Calculated properties

According to DFT-HSE06, the (11-20) Sn2AuIrZr2 surface [R3m] (film thickness 6.8 Å) has a calculated energy gap of 0.00 eV.

At the GW (G0W0 from PBE) level, InGa3O6 [R3] shows a calculated energy gap of 3.70 eV. Experiment gives In0.5Ga1.5O3 (alloy, monoclinic beta-Ga2O3 type (dominant), C2/m) a band gap of 4.55 eV (film).

According to DFT-r2SCAN, ZrTi3GaAl3 [Pm] has a calculated energy gap of 0.00 eV.

At the DFT-r2SCAN level, the (010) surface of TaNbP2 [Imm2] (10.0 Å film) shows a calculated energy gap of 0.00 eV.

According to DFT-PBE, ordered Zn0.25Cd0.75Te [P-43m] has a calculated energy gap of 0.70 eV.

At the DFT-PBE level, WVGe2Si2 [Cmmm] shows a calculated energy gap of 0.00 eV.

At the PBE0@PBE level, a 2D form of ordered In0.5Al0.5Se0.5Te0.5 [P3m1] (1L) shows a calculated energy gap of 3.35 eV.

According to PW91, a sheet of α-GeSe [Pnma] (3 layers) has a calculated energy gap of 0.92 eV. In experiments on GeSe (Pnma), the band gap is 1.26 eV (nanostructure, 4 layers, diffuse reflectance).

According to DFT (LDA), the (11-20) Al2MgSi2 surface [P-3m1] (film thickness 8.1 Å) has a calculated energy gap of 0.00 eV.

At the PBE0@PBE level, ordered Bi2Se0.5Te2.5 [Pm] shows a calculated energy gap of 1.18 eV.

According to GW (G0W0 from PBE), quartz (SiO2) [P3221] has a calculated energy gap of 8.83 eV. Experiment gives it a band gap of 9.0 eV (quartz, approximate).

According to PBE0@PBE, SnGeSeTe [Pmc21] has a calculated energy gap of 1.55 eV.

At the DFT (LDA) level, a 2D form of PdTa2Se6 [C2/m] (1L) shows a calculated energy gap of 0.00 eV. Measurements on bulk PdTa2Se6 (C2/m) find a band gap of 0 eV (a metal, no gap).

At the PBE0@PBE level, a 2D form of ZrHf2S2Se4 [Cm] (2L) shows a calculated energy gap of 1.93 eV.

At the HSE03 level, YSc2AlN4 [P2/m] shows a calculated energy gap of 1.09 eV.

At the optB88-vdW level, a 2D form of TaTe2 [P63/mmc] (1L) shows a calculated energy gap of 0.00 eV. In experiments on bulk TaTe2 (C2/m), the band gap is 0 eV (metallic, no gap).